{"compound": "BaMnGe", "space_group": "P4/nmm", "system": "-1.6% biaxial strain in the (001) plane", "method": "GGA-PBE", "D(E) averaged from about 0.2 eV below to about 0.2 eV above E_F [states/eV per atom]": 0.559, "maximum atom-resolved spin moment [Bohr magnetons]": 3.350, "E(ε) − E(0) [meV atom⁻¹]": 2.293, "average in-plane normal stress (+ tensile, − compressive) [GPa]": -0.729, "lab value": "unstrained BaMnGe (P4/nmm): ordered moment = 3.7 μB (for Mn, by neutron diffraction)"}
{"compound": "hexagonal ordered Ta0.5Nb0.5N", "space_group": "P-6", "system": "-1.5% uniaxial strain along [0001]", "method": "GGA-PBEsol", "D(E) averaged from about 0.4 eV below to about 0.4 eV above E_F [states/eV per atom]": 0.127}
{"compound": "delta-Pd2Al3", "space_group": "P-3m1", "system": "-3% biaxial strain in the (11-20) plane", "method": "GGA-PBE", "D(E) averaged from about 0.2 eV below to about 0.2 eV above E_F [states/eV per atom]": 0.233}
{"compound": "CsAg4Se3", "space_group": "P4/mmm", "method": "PET-OMAD-S (machine-learned potential)", "cell volume per atom [Å³ per atom]": 24.4}
{"compound": "monoclinic ordered Si0.5Ge0.5", "space_group": "Cm", "method": "GW (G₀W₀@PBE)", "theoretical E_gap [eV]": 0.94, "lab value": "Si0.5Ge0.5 (alloy, amorphous): optical gap = 1.45 eV (film, hydrogenated a-Si,Ge:H, about 50 at.% Ge, glow discharge, Tauc plot)"}
{"compound": "monoclinic Ce3ZrO8", "space_group": "C2/c", "system": "+1.2% biaxial strain in the (010) plane", "method": "r2SCAN0", "theoretical lowest direct bandgap [eV]": 4.631}
{"compound": "Ni3In5Al", "space_group": "P3m1", "method": "GGA-PBEsol", "enthalpy of formation [eV/atom]": -0.17}
{"compound": "tetragonal Cu2GaAlSe4", "space_group": "I-4", "system": "+3% uniaxial strain along [100], other dimensions held", "method": "PET-OMAD-S (machine-learned potential)", "E(ε) − E(0) [meV atom⁻¹]": 5.246, "longitudinal stress in uniaxial tension (+) or compression (−) [GPa]": 2.593}
{"compound": "h-boron nitride", "space_group": "P63/mmc", "system": "+1% uniaxial strain along [0001]", "method": "r2SCAN+rVV10", "strain averaged over the two transverse directions [%]": 0.003}
{"compound": "tetragonal ordered ZnS0.5Se0.5", "space_group": "P-4m2", "method": "GGA-PBE", "cell volume per atom [Å³ per atom]": 21.8}
{"compound": "tetragonal ReMoO6", "space_group": "P4mm", "method": "PET-MAD-S 1.6 (machine-learned potential)", "energy difference ΔE with respect to the P4212 ordered configuration [meV atom⁻¹]": -8.300}
{"compound": "tetragonal Fe2CoPt", "space_group": "P4mm", "method": "revTPSS", "net magnetic moment μ [μB/atom]": 1.93}
{"compound": "tetragonal Sr2NbTiO6", "space_group": "P4/mmm", "method": "MACE-MPA-0 (machine-learned potential)", "K_0 [GPa]": 168}
{"compound": "hexagonal Zr10Al3As3", "space_group": "P-62m", "system": "on the lattice of Zr10Al3Sb3", "method": "GGA-PBE", "D(E) averaged from about 0.4 eV below to about 0.4 eV above E_F [states/eV per atom]": 0.645}
{"compound": "rock-salt silicon carbide", "method": "r²SCAN", "cell volume per atom [Å³ per atom]": 8.2, "lab value": "SiC (R3m): volume = 10.35 Å³/atom (diffraction)"}
{"compound": "orthorhombic TaNbRu5Co", "space_group": "Immm", "system": "-3% uniaxial strain along [100]", "method": "MACE-MPA-0 (machine-learned potential)", "E(ε) − E(0) [meV atom⁻¹]": 12.37, "longitudinal stress in uniaxial tension (+) or compression (−) [GPa]": -9.309}